Calculations on KCaGa2Sn2 in P63/mmc with r²SCAN yield a mean atomic volume of 29.0 A^3/atom.

Calculations on Np2O6Sr in C2/c with r²SCAN yield a mean atomic volume of 13.6 A^3/atom.

Calculations on MoOF3 in I4mm with r²SCAN+D4 yield a mean atomic volume of 12.8 A^3/atom.

Calculations on Mo2O11Pa2 in P-1 with r²SCAN yield a mean atomic volume of 14.8 A^3/atom.

Calculations on K2Li3InTe4 in P42/nnm with HSEsol yield a mean atomic volume of 30.0 A^3/atom.

Calculations on ScSi3Y in Cmcm with r²SCAN yield a mean atomic volume of 18.6 A^3/atom.

Calculations on C28Cl6OP2 in P3 (spin-unpolarized) with r²SCAN+rVV10 yield a mean atomic volume of 13.4 A^3/atom.

With r²SCAN, we obtain for Cl5O24W9 in P2 a mean atomic volume of 22.0 A^3/atom.

Calculations on Cl4La3LuO4 in P4mm with HSE yield a mean atomic volume of 18.8 A^3/atom.

With GGA-PBE, we obtain for CuLaSb2 in P4/nmm a mean atomic volume of 25.2 A^3/atom.

With GGA-PBE, we obtain for Ni2B7P11 in Imm2 a mean atomic volume of 12.4 A^3/atom.

With r²SCAN+rVV10, we obtain for Hg5S6W3 in P31m a mean atomic volume of 22.3 A^3/atom.

Calculations on Ga3Pt5 in Cmmm with GGA-PBE yield a mean atomic volume of 15.3 A^3/atom. As measured, it has a volume of 14.74 Å³/atom (diffraction).

Calculations on Au3Yb7 in P6_3mc with r²SCAN yield a mean atomic volume of 28.4 A^3/atom. As measured, it has a volume of 30.34 Å³/atom (diffraction).

Calculations on MnO3Ru in Pnma with r²SCAN+U yield a mean atomic volume of 10.4 A^3/atom.

With r²SCAN, we obtain for CuLi2NbO4 in Cmcm (spin-unpolarized) a mean atomic volume of 12.4 A^3/atom.